Calculated properties

Mg2ZrGeO6 in R3 | GW (G0W0 from PBEsol) | calculated smallest direct gap 5.786 eV
Ba2LaNbO6 in C2/m, +3% uniaxial strain along [001] | HSE06@PBE | calculated smallest direct gap 4.997 eV
rutile SnO2 in P42/mnm, +2% uniaxial strain along [100] | HSE06@PBE | calculated smallest direct gap 2.683 eV; vs experiment: unstrained SnO2 (P42/mnm): band gap = 3.6 eV (bulk)
GeTiO3 in Amm2, at 16 GPa | WC | calculated smallest direct gap 2.397 eV
K3Cl2I in P-6m2 | r²SCAN | calculated smallest direct gap 4.076 eV
MoSe2, two-dimensional crystal, +0.75% biaxial strain in its plane | HSE06@PBE | calculated smallest direct gap 1.801 eV
RbBr in Pm-3m, on the lattice of CsBr | HSE06@PBE | calculated smallest direct gap 4.886 eV; vs experiment: unstrained RbBr (Fm-3m): band gap = 7.7 eV (single crystal)
ordered W0.5Mo0.5Se2 in P-6m2 | optB88-vdW | calculated smallest direct gap 1.188 eV; vs experiment: W0.5Mo0.5Se2 (alloy, P63/mmc): smallest direct gap = 1.6 eV (80 K, reflectance)
MgSn5O6 in Cm, at 9 GPa | HSE06@PBE | calculated smallest direct gap 0.983 eV
ordered Sc0.25Ga0.25Al0.5N in P-42m, +1.6% biaxial strain in the (001) plane, other dimensions held | r²SCAN | calculated smallest direct gap 3.729 eV
cubic perovskite BaGeO3 in Pm-3m, at 8 GPa | HSE | calculated smallest direct gap 1.019 eV
WMo3Te8 in Pmm2 | GGA-PBE | calculated smallest direct gap 0.810 eV
Pb3TiZr2O9 in Cmmm, at 12 GPa | GGA-PBEsol | calculated smallest direct gap 2.498 eV
KLaMn2O6 in P4/mmm, spins alternating (001) planes | GGA-PBEsol (remark: doubtful: the gap is so narrow that the bands may be crossed or inverted) | calculated smallest direct gap 0.458 eV
spinel In2CdSe4 in Fd-3m | BLYP | calculated smallest direct gap 0.340 eV; vs experiment: In2CdSe4 (pseudocubic, P-42m): smallest direct gap = 1.72 eV (300 K, optical)
HfPtSi in F-43m, at 16 GPa | r²SCAN | calculated smallest direct gap 2.576 eV
GaAs, +2% biaxial strain in the (110) plane | GGA-PBEsol (remark: doubtful: the gap is so narrow that the bands may be crossed or inverted) | calculated smallest direct gap 0.061 eV; vs experiment: unstrained GaAs (sphalerite, F-43m): band gap = 1.43 eV (at Γ)
Ga5AlAs6 in P3m1 | HSE06@PBE | calculated smallest direct gap 1.357 eV
BaZrO3 in I4/mcm | vdW-DF-cx | calculated smallest direct gap 3.280 eV; vs experiment: BaZrO3 (cubic perovskite, Pm-3m): smallest direct gap = 4.86 eV (UV-visible transmittance)
Bi3InS3Se3 in R3m, +2% biaxial strain in the (001) plane, other dimensions held | PBE0 | calculated smallest direct gap 1.547 eV
HfSn2SiO8 in Cmm2, -0.75% uniaxial strain along [010] | r2SCAN+rVV10 | calculated smallest direct gap 2.670 eV
Hf2ZrTiSe8 in P-42m | GGA-PBE | calculated smallest direct gap 0.264 eV
ScCuTe2 in P3m1, +2% uniaxial strain along [11-20] | GGA-PBE | calculated smallest direct gap 0.611 eV
ScAl3O6 in R3 | TPSS | calculated smallest direct gap 5.429 eV